Calculated properties

DFT-HSE06 run on WMn2Zn (P4/mmm, tetragonal) (remark: doubtful) finished: second-order elastic constant C44 = 91.59 GPa, Poisson's ratio (Voigt–Reuss–Hill average) = 0.218, longitudinal wave velocity of the polycrystalline aggregate = 4.613 km s⁻¹, polycrystalline transverse sound velocity = 2.771 km s⁻¹, elastic-constant Debye temperature T_D = 366.8 K
PET-OMat-S (machine-learned potential) run on CoNb2Si2 (C2/m, monoclinic) finished: G_VRH = 109.5 GPa, VRH Young's modulus = 277.9 GPa, Poisson's ratio (Voigt–Reuss–Hill average) = 0.269, longitudinal wave velocity of the polycrystalline aggregate = 7.062 km s⁻¹, polycrystalline transverse sound velocity = 3.969 km s⁻¹, elastic-constant Debye temperature T_D = 540.7 K
SevenNet-l3i5 (machine-learned potential) run on double perovskite NaBa2O6I finished: bulk modulus B_0 = 77 GPa
DFT-HSE06 run on Lu4FeZn3 (P4/mmm, tetragonal) finished: volume per atom = 20.5 Å3/atom
DFT-PBEsol run on Ag2AuIn (P4/mmm), on the lattice of Ni2AuIn finished: second-order elastic constant C13 = 368.5 GPa, second-order elastic constant C33 = 386.5 GPa, second-order elastic constant C44 = 156.5 GPa, Poisson's ratio (Voigt–Reuss–Hill average) = 0.430, longitudinal wave velocity of the polycrystalline aggregate = 5.210 km s⁻¹, polycrystalline transverse sound velocity = 1.821 km s⁻¹
rVV10 run on GeHBr3 (P63, hexagonal) (remark: without LO-TO splitting) finished: highest-frequency Γ mode without LO–TO splitting = 2086 1/cm
DFT-PBEsol run on Pt3Ni3Ge4 (Cm, monoclinic), P = 10 GPa finished: theoretical band gap = 0.00 eV
SevenNet-0 (machine-learned potential) run on MgRuPtIn (P4/mmm, tetragonal) (remark: doubtful: it relaxed to a cell whose proportions differ from the given one's by over 8%) finished: enthalpy of formation = -0.35 eV per atom
BEEF-vdW run on hcp Sc (P63/mmc) finished: volume per atom = 24.4 Å3/atom; vs observed: volume 24.81 Å³/atom (diffraction)
DFT-HSE06 run on triclinic CaGe2O5, +3% (010) biaxial strain, out-of-plane dimension fixed finished: theoretical band gap = 3.94 eV
DFT-HSE06 run on CdZn3S2Se2 (Cmm2, orthorhombic), at the lattice parameters of PbZn3S2Se2 finished: theoretical band gap = 1.79 eV
Stillinger-Weber (force field) run on ZnS (P3m1, trigonal) finished: volume per atom = 19.8 Å3/atom; vs observed: ZnS (4-layer polytype, P63mc): volume 19.81 Å³/atom (diffraction)
DFT-r2SCAN run on AgCu5Sn2 (Pmm2) finished: length of lattice vector a = 4.331 Å, cell parameter along the b axis = 5.777 Å, c = 4.777 Å, theoretical density = 9.211 g/cm3, mean nearest-neighbour (NN) spacing = 2.648 Å
DFT-r2SCAN run on Sr4O2TeSe (Amm2, orthorhombic) finished: theoretical band gap = 2.06 eV
MS2 run on Mg2RuH6 (Fm-3m, cubic), P = 12 GPa (remark: doubtful) finished: direction-averaged hole mass m_h (harmonic mean) = 7.952 m0
DFT-r2SCAN run on TiNiCo2 (P4/mmm) (remark: doubtful) finished: net magnetization = 0.45 μB per atom
DFT-r2SCAN run on Cu2InGaS4 (I-42m, tetragonal), P = 6 GPa finished: volume per atom = 18.6 Å3/atom
r2SCAN+D3(BJ)-ATM run on C2N2O6S2 (C2/c), at 4.5 GPa finished: volume per atom = 10.9 Å3/atom
r2SCAN+D3(BJ) run on Sb3AsS3 (R-3m, rhombohedral), biaxially strained by -1.5% in the (0001) plane finished: length of lattice vector a = 3.859 Å, c = 80.72 Å, theoretical density = 5.133 g/cm3, mean nearest-neighbour (NN) spacing = 2.687 Å, shortest bond length from Sb to its first coordination sphere = 2.646 Å, longest Sb bond length in the first coordination shell = 2.876 Å
r2SCAN+D3(BJ) run on ZrI2 (R-3, rhombohedral) finished: volume per atom = 34.1 Å3/atom; vs observed: ZrI2 (P21/m): volume 31.61 Å³/atom (diffraction)
DFT-HSE06 run on double perovskite Ca2MnWO6 finished: theoretical band gap = 2.05 eV
WC run on NiMoCl6 (R-3, rhombohedral) finished: net magnetization = 0.00 μB per atom
DFT-PBEsol run on Cs2PdSe2 (Immm) (remark: doubtful) finished: electron band mass = 0.94 m0
BEEF-vdW run on NbRh2 (P63/mmc, hexagonal), at the lattice parameters of NbCo2 finished: theoretical band gap = 0.00 eV
DFT-PBEsol run on CdPbP2 (P-4m2, tetragonal) finished: theoretical band gap = 0.00 eV
DFT-HSE06 run on MgHgZn3Te5 (Imm2) finished: theoretical density = 5.655 g/cm3, mean nearest-neighbour (NN) spacing = 2.699 Å, length of lattice vector a = 4.437 Å, cell parameter along the b axis = 4.437 Å, c = 31.60 Å, ⟨d⟩ from the Te site to its 4 NNs = 2.725 Å
DFT-r2SCAN run on ZnSb2O6 (C2/m) finished: volume per atom = 12.2 Å3/atom; vs observed: ZnSb2O6 (P42/mnm): volume 11.19 Å³/atom (diffraction)
DFT-PBEsol run on Pd5Cu4 (I4/mmm, tetragonal), biaxially strained by -2% in the (100) plane finished: volume per atom = 13.0 Å3/atom
rVV10 run on C12H16Cl2AuN4O2 (P-1, triclinic) finished: volume per atom = 10.0 Å3/atom
HSE12s+SOC run on LuIrAl (P-62m, hexagonal), -3.6% (0001) biaxial strain, out-of-plane dimension fixed finished: DOS near E_F (about ±0.2 eV) = 0.562 states/eV per atom, strain energy = 44.90 meV/atom, direction-averaged in-plane stress σ_ip (positive for tension) = -11.61 GPa
PET-OMAD-S (machine-learned potential) run on NaInBi (P1, triclinic) finished: G_VRH = 8.17 GPa, VRH Young's modulus = 21.58 GPa, Poisson's ratio (Voigt–Reuss–Hill average) = 0.321, longitudinal wave velocity of the polycrystalline aggregate = 2.248 km s⁻¹, polycrystalline transverse sound velocity = 1.155 km s⁻¹, elastic-constant Debye temperature T_D = 122.2 K
PET-MAD-S 1.6 (machine-learned potential) run on Hg3Zn3Se4Te2 (P3m1), +1% biaxial strain in the (0001) plane finished: volume per atom = 28.3 Å3/atom